Within HSE06, ferroelectric NbLiO3 [R3c, no. 161] is found to have a lattice parameter a of 5.133 angstrom and a c-axis lattice parameter of 13.843 angstrom. Experiment gives it a = 5.148, c = 13.863 Å (single crystal, congruent composition).
Within vdW-DF-cx, Ni2SiO4 [Fd-3m, no. 227] is found to have a V/N of 9 Å^3/atom. Measurements on Ni2SiO4 (Fd-3m) find a volume of 9.30 Å³/atom (296 K, diffraction).
Within r2SCANh, Cu4O3 [I41/amd, no. 141] is found to have a V/N of 12 Å^3/atom. In the lab, it shows a volume of 12.09 Å³/atom (diffraction).
Within r2SCAN+D4, GaLiO2 [Pna21, no. 33] is found to have a lattice parameter a of 5.378 angstrom, a b-axis length of 6.323 angstrom and a c-axis lattice parameter of 4.986 angstrom. Experiment gives it a = 5.402, b = 6.372, c = 5.007 Å (orthorhombic wurtzite-like, 300 K, Pna21 setting, on the paper's own axes).
Within r2SCAN+D4, AgYbGe [P-62m, no. 189] is found to have a μ_spin(Yb) of 0.36 μ_B. Experiment gives AgYbGe (P-62m) an ordered moment of 1.62 μB (for Yb, neutron diffraction).
olivine FeLiPO4 was studied in PBEsol+U (remark: on the crystal relaxed again in that, with a U of 3.5 eV on Fe), where its high-frequency relative permittivity equals 3.24.
orthoferrite FeTmO3 was studied in r2SCAN+U, where its lattice parameter a equals 5.558 angstrom, its b-axis length equals 7.574 angstrom and its c-axis lattice parameter equals 5.207 angstrom. In the lab, it shows a = 5.576, b = 7.584, c = 5.251 Å (diffraction, on the paper's own axes).
CdTl4I6 [P4/mnc, no. 128] was studied in r2SCAN+D3, where its formation enthalpy equals -0.7 eV/atom.
CsTa3O12Se2 [P-3m1, no. 164] was studied in r2SCAN+rVV10, corrected for spin-orbit coupling, where its theoretical minimum direct band gap equals 3.09 eV.
Within PBE, CsCl-type AlIr is found to have a V/N of 14 Å^3/atom.
wulfenite (MoPbO4) [I41/a, no. 88] was studied in MS2, where its V/N equals 15 Å^3/atom. Experimentally, it has a volume of 14.90 Å³/atom (diffraction).
Heusler AlHfNi2 was studied in LAK, where its lattice parameter a equals 6.121 angstrom. Experimentally, AlHfNi2 (Fm-3m) has a = 6.08 Å.
Within r2SCAN+D4, antifluorite K2O is found to have a V/N of 21 Å^3/atom. Experiment gives it a volume of 22.22 Å³/atom (diffraction).
Within BLYP, W10O29 [P2/m] is found to have a formation enthalpy of -2.3 eV/atom. In experiments on it, the formation enthalpy is -16200 kJ/mol for W20O58 (monoclinic).
Within vdW-DF2, Li3N [P6/mmm] is found to have a V/N of 11 Å^3/atom. Experimentally, it has a volume of 11.36 Å³/atom (diffraction).
CsCl-type CsBr was studied in PBE+D3, where its B0 equals 15 GPa. In the lab, it shows a bulk modulus of 15.93 GPa (CsCl structure, 298 K, from single-crystal elastic constants).